DFT results

Q: What does r2SCAN give for K2PbSe2O8 (R-3m, rhombohedral) (-0.8% isotropic strain within the (11-20) plane)?
A: The mean electronic relative permittivity is 3.095 and the long-wavelength refractive index (mean over directions) is 1.759.

Q: What does r2SCAN+D3(BJ)-ATM give for Na3MoO3F3 (R3) (-4.5% biaxial strain in the (0001) plane)?
A: The mean electronic relative permittivity is 2.499, the long-wavelength refractive index (mean over directions) is 1.581 and the birefringence (extraordinary less ordinary index) is -0.095.

Q: What does PBEsol give for KC2N2I (C2/m, monoclinic)?
A: The mean electronic relative permittivity is 2.630 and the long-wavelength refractive index (mean over directions) is 1.622.

Q: What does r2SCAN give for zinc tin phosphide (P-4m2, tetragonal) (remark: doubtful)?
A: The mean electronic relative permittivity is 10.66, the mean lattice thermal conductivity at 300 K is 48.33 W/(m K), the lattice thermal conductivity across the c axis at 300 K is 50.56 W/(m K), the lattice thermal conductivity along the c axis at 300 K is 43.88 W/(m K), the mean lattice thermal conductivity at 300 K with a single isotope of each element is 57.54 W/(m K) and the long-wavelength refractive index (mean over directions) is 3.265.
Experimentally, ZnSnP2 (I-42d) has a thermal conductivity of 4.2 W/(m K) (polycrystal, 300 K, flash thermal diffusivity). Experimentally, ZnSnP2 (sphalerite, F-43m) has an electronic permittivity of 8.3.

Q: What does r2SCAN+D4 give for SrGa4S7 (C2/c, monoclinic)?
A: The mean electronic relative permittivity is 4.880 and the long-wavelength refractive index (mean over directions) is 2.209.

Q: What does r2SCAN give for potassium dichloroiodate (C2/c, monoclinic)?
A: The mean electronic relative permittivity is 2.804 and the long-wavelength refractive index (mean over directions) is 1.675.

Q: What does PBEsol give for K3H2F (I4/mmm)?
A: The mean electronic relative permittivity is 2.545, the long-wavelength refractive index (mean over directions) is 1.595 and the birefringence (extraordinary less ordinary index) is -0.013.

Q: What does PBEsol give for Ga6PAs5 (C222, orthorhombic) (remark: doubtful)?
A: The mean electronic relative permittivity is 13.38, the mean lattice thermal conductivity at 300 K is 28.49 W/(m K), the mean lattice thermal conductivity at 300 K with a single isotope of each element is 28.89 W/(m K) and the long-wavelength refractive index (mean over directions) is 3.657.

Task: estimate the PBEsol result for Cs2K2ZnBiP (R3m, rhombohedral) (remark: doubtful).
Answer: mean electronic relative permittivity 5.691 and long-wavelength refractive index (mean over directions) 2.386

Task: estimate the r2SCAN result for Ca2C3 (Pnnm, orthorhombic).
Answer: mean electronic relative permittivity 5.592 and long-wavelength refractive index (mean over directions) 2.365

Task: estimate the PBEsol result for TlCaRhI6 (P312, trigonal) (remark: doubtful).
Answer: mean electronic relative permittivity 6.303 and long-wavelength refractive index (mean over directions) 2.511

Task: estimate the PBEsol result for KIrSe2 (R3m, rhombohedral) (remark: doubtful).
Answer: mean electronic relative permittivity 10.61, mean lattice thermal conductivity at 300 K 7.024 W/(m K), lattice thermal conductivity across the c axis at 300 K 9.709 W/(m K), lattice thermal conductivity along the c axis at 300 K 1.655 W/(m K), mean lattice thermal conductivity at 300 K with a single isotope of each element 7.138 W/(m K) and long-wavelength refractive index (mean over directions) 3.258

Task: estimate the PBEsol result for Zn3CdSSe2Te (P1, triclinic) ([001] axis strained uniaxially by -0.8%) (remark: doubtful).
Answer: mean electronic relative permittivity 7.730 and long-wavelength refractive index (mean over directions) 2.780

Q: What does PBEsol give for SrYAgSe3 (C2/m, monoclinic) (remark: doubtful)?
A: The mean electronic relative permittivity is 8.243 and the long-wavelength refractive index (mean over directions) is 2.871.

Q: What does AM05 give for Cd3AsBr3 (Pm, monoclinic) (remark: doubtful)?
A: The mean electronic relative permittivity is 5.447 and the long-wavelength refractive index (mean over directions) is 2.334.

Q: What does HLE16 give for Y2Cl2I3Br (P1, triclinic)?
A: The mean electronic relative permittivity is 3.029 and the long-wavelength refractive index (mean over directions) is 1.740.

Task: estimate the r2SCAN+D3(BJ)-ATM result for NaGeH3 (P21/m).
Answer: mean electronic relative permittivity 3.939 and long-wavelength refractive index (mean over directions) 1.985

Q: What does PBEsol give for hexagonal magnesium boron nitride ([1-100] axis strained uniaxially by +3%) (remark: doubtful)?
A: The mean electronic relative permittivity is 4.260 and the long-wavelength refractive index (mean over directions) is 2.064.

Task: estimate the PBEsol result for Ca2ZrSnN4 (P2/m) (at 4 GPa) (remark: doubtful).
Answer: mean electronic relative permittivity 9.011 and long-wavelength refractive index (mean over directions) 3.002

Task: estimate the PBEsol result for MgCdZn2Se2S2 (C2, monoclinic).
Answer: mean electronic relative permittivity 6.140 and long-wavelength refractive index (mean over directions) 2.478

Q: What does PBEsol give for MgZrIrIn (F-43m) (-3% uniaxial strain along [110]) (remark: doubtful)?
A: The mean electronic relative permittivity is 20.51 and the long-wavelength refractive index (mean over directions) is 4.529.

Q: What does SG4 give for SrBiAsO6 (P312, trigonal)?
A: The mean electronic relative permittivity is 4.168, the long-wavelength refractive index (mean over directions) is 2.042 and the birefringence (extraordinary less ordinary index) is -0.368.

Task: estimate the PBEsol result for MgIn2GeN4 (I-42m, tetragonal) (remark: doubtful).
Answer: mean electronic relative permittivity 6.898 and long-wavelength refractive index (mean over directions) 2.626

Q: What does PBEsol give for MgZnSeTe (Cc, monoclinic)?
A: The mean electronic relative permittivity is 6.603 and the long-wavelength refractive index (mean over directions) is 2.570.